At the DFT (LDA) level, substitutional Cl on the O site (Cl_O) in tetragonal rutile vanadium dioxide (on 1 of 16 sublattice sites) shows an a of 4.582 Å, a unit-cell parameter c of 2.780 Å, a mean dopant-site bond length (CN = 3) of 2.300 Å and a relative change in volume per atom of 4.113 %.
According to DFT (r2SCAN), O substituting for S in zinc-blende ZnS in F-43m (1 in 16) has an a of 5.336 Å, a mean dopant-site bond length (CN = 4) of 2.046 Å and a relative change in volume per atom of -2.829 %.
At the DFT-PBEsol level, Sb substituting for Si (site 2 of 6) in SiGe in P3m1 (1 in 18) shows an a of 3.955 Å, a unit-cell parameter c of 19.32 Å, a mean dopant-site bond length (CN = 4) of 2.616 Å and a relative change in volume per atom of 1.740 %.
At the DFT-PBE level, MgZnW₂O₈ in P2, no. 3 shows an a of 4.738 Å, a b of 5.781 Å and a unit-cell parameter c of 4.982 Å.
According to DFT-PBEsol, In substituting for Ge in SnGeS4 in I-4 (1 in 5) has an a of 5.571 Å, a unit-cell parameter c of 9.751 Å, a mean dopant-site bond length (CN = 4) of 2.463 Å and a relative change in volume per atom of -0.820 %.
According to DFT-PBE, BeZnSe₂ in I4̄2d, no. 122 has an a of 5.480 Å and a unit-cell parameter c of 10.78 Å.
According to DFT (r2SCAN), D019 Mn₃Sn has an a of 5.774 Å and a unit-cell parameter c of 4.602 Å. When Mn3Sn (P63/mmc) is measured, a = 5.665, c = 4.533 Å (Ni3Sn (D0_19) type, Mn-saturated at 490-640 C, X-ray diffraction).
According to DFT (r2SCAN), substitutional As on the Te site (AsTe) in InGaTe₂ in R3̄m, no. 166 (with 7.14% arsenic) has an a of 4.278 Å, a unit-cell parameter c of 20.65 Å, a mean dopant-site bond length (CN = 6) of 2.796 Å and a relative change in volume per atom of -1.780 %.
At the DFT-PBEsol level, TaMo₂CrN₄ in P6̄m2, no. 187 shows an a of 2.821 Å and a unit-cell parameter c of 11.10 Å.
At the DFT-PBEsol level, Cs₂RbAgF₆ in Fm3̄m, no. 225 shows an a of 9.336 Å.
According to DFT-PBE, substitutional Ta on the W site (TaW) in α-tungsten trioxide in P4/nmm, no. 129 (with 25% tantalum) has an a of 5.426 Å, a unit-cell parameter c of 3.956 Å, a mean dopant-site bond length (CN = 5) of 1.950 Å and a relative change in volume per atom of 1.548 %.
At the DFT-PBEsol level, substitutional Ni on the Cu site (NiCu) in CuBi₂ in I4/mcm, no. 140 (on 1 of 8 sublattice sites) shows an a of 7.060 Å, a unit-cell parameter c of 5.587 Å, a mean dopant-site bond length (CN = 10) of 2.901 Å and a relative change in volume per atom of -0.687 %.
At the DFT-PBEsol level, CoNi₂Al₃ in P3̄m1, no. 164 shows an a of 4.031 Å and a unit-cell parameter c of 4.941 Å.
At the DFT-PBEsol level, CaF2-type cobalt disilicide shows an a of 5.311 Å, a crystal density of 5.105 g/cm^3, a ⟨dNN⟩ of 2.300 Å and a smallest interatomic separation of 2.300 Å. When it is measured, a = 5.36 Å (fluorite, 298 K) and the density is 4.9 g/cm³ (cubic, 298 K).
According to DFT-PBE, ZrTi₇N₄ in Amm2, no. 38 has an a of 6.144 Å, a b of 7.013 Å and a unit-cell parameter c of 7.181 Å.
At the DFT-PBE level, substitutional Ca on the Ba site (CaBa) in KBa₂AsBr₂ in Amm2, no. 38 (on 1 of 8 sublattice sites) shows an a of 12.54 Å, a b of 4.605 Å, a unit-cell parameter c of 7.976 Å, a mean dopant-site bond length (CN = 7) of 3.352 Å and a relative change in volume per atom of -2.141 %.
At the DFT-PBEsol level, an isolated sheet of WTe₂ (tungsten ditelluride) shows an a of 3.428 Å, a b of 6.239 Å, a ⟨dNN⟩ of 2.728 Å, a z_max − z_min of the atomic positions of 4.158 Å and an average nearest-neighbor distance around Te (CN = 3) of 2.749 Å.
At the DFT (r2SCAN) level, CrPb₂O₅ in C2/m, no. 12 shows an a of 13.99 Å, a b of 5.705 Å and a unit-cell parameter c of 7.159 Å. In the lab, CrPb2O5 (C2/m) shows a = 14.001, b = 5.675, c = 7.137 Å (on the paper's own axes).
According to DFT-PBE, Ge₂N₂O in Cmc2₁, no. 36 has an a of 9.432 Å, a b of 5.838 Å, a unit-cell parameter c of 5.179 Å, a crystal density of 4.408 g/cm^3, a ⟨dNN⟩ of 1.805 Å and an average nearest-neighbor distance around Ge (CN = 4) of 1.831 Å. Measurements on it find a = 9.312, b = 5.755, c = 5.105 Å (time-of-flight neutron diffraction, on the paper's own axes).
At the DFT (r2SCAN) level, CdZnS₂ in P4̄m2, no. 115 shows an a of 3.957 Å and a unit-cell parameter c of 5.710 Å.
At the DFT-PBE level, Ge substituting for Al in Co2FeAl in P4/mmm (12.5% Ge) shows an a of 2.869 Å, a unit-cell parameter c of 5.665 Å, a mean dopant-site bond length (CN = 8) of 2.486 Å and a relative change in volume per atom of 0.216 %.
According to DFT-PBE, substitutional Zn on the Al site (ZnAl) (next to 3 As and 1 Sb) in Al₃As₂Sb in Cm, no. 8 (on 1 of 15 sublattice sites) has an a of 7.201 Å, a b of 12.52 Å, a unit-cell parameter c of 4.142 Å, a mean dopant-site bond length (CN = 4) of 2.533 Å and a relative change in volume per atom of -0.248 %.
According to DFT (r2SCAN), substitutional Sb on the Sn site (SbSn) in SnGe₃ in P3m1, no. 156 (with 25% antimony) has an a of 4.183 Å, a unit-cell parameter c of 6.876 Å, a mean dopant-site bond length (CN = 4) of 2.669 Å and a relative change in volume per atom of 0.915 %.
At the DFT (r2SCAN) level, Pb₃SSeTe in P3m1, no. 156 shows an a of 8.808 Å and a unit-cell parameter c of 10.78 Å.